DFT results

| formula | symmetry | system | functional | remark | computed energy band gap [eV] | measured |
|---|---|---|---|---|---|---|
| Ti2TaAl3 | Cmmm | - | mBEEF | - | 0.00 | - |
| HgSnSTe | P21/m | - | HSE | - | 0.00 | - |
| PtCo3Al | Imm2 | same cell size and shape as PtCu3Al | HSE | - | 0.00 | - |
| GdH3 (gadolinium(III) hydride) | P63/mmc | +2% equibiaxial strain in (0001) | HSE | - | 0.00 | GdH3 (P-3c1): optical gap = 2.55 eV (at an unstated temperature, by optical transmission, on a film) |
| Mg3Al2O6 | R3m | - | HSEsol | - | 5.45 | - |
| ε-Bi2O3 | Pccn | - | GGA-PBEsol | - | 2.25 | Bi2O3 (α): band gap = 2.85 eV (indirect) |
| Au7Al | P-1 | - | r2SCAN+SOC | - | 0.00 | - |
| ScPt2Ag | P4/mmm | - | r²SCAN | - | 0.00 | - |
| rhombohedral BFO | R3c | - | HSE | doubtful: the k-points may have missed a band edge, or a crossing of bands | 3.52 | - |
| Cd2SnO3 | P-3m1 | - | DFT-LDA | - | 0.00 | - |
| Cu2PbSe2Te | Imm2 | - | r2SCAN-L | - | 0.00 | - |
| TaAlW2Mo2 | I4/mmm | - | HSE | - | 0.00 | - |
| Li2TiF6 | P42/mnm | - | TASK | - | 5.73 | - |
| Ni4SnSiO8 | F-43m | FM configuration | HSE | - | 3.23 | - |
| AgCu | R-3m | -0.75% [0001] uniaxial strain | r²SCAN | - | 0.00 | - |
| CaBeSe2 | I-42d | - | BEEF-vdW | - | 2.51 | - |
| Rb2Al2BiAsH2 | Pm | -2.4% [010] uniaxial strain | r²SCAN | - | 1.68 | - |
| VCo3 | P63/mmc | +1.5% equibiaxial strain in (0001) | HSE | - | 0.00 | - |
| ZrSn2S4Se2 | C2/m | - | DFT-LDA | - | 0.22 | - |
| LuZnPO | R-3m | - | GGA-PBEsol | - | 0.93 | - |
| Sc8Fe3RuPd4 | I4/mmm | at 9 GPa | GGA-PBEsol | - | 0.00 | - |
| Ni4Cu3 | I4/mmm | biaxially strained by +1.5% in the (001) plane, cell otherwise fixed | HSE | - | 0.00 | - |
| C14H24Ge2 | C2/m | - | r²SCAN | - | 4.96 | - |
| TaNbSi3C5 | P3m1 | - | HSE | - | 0.00 | - |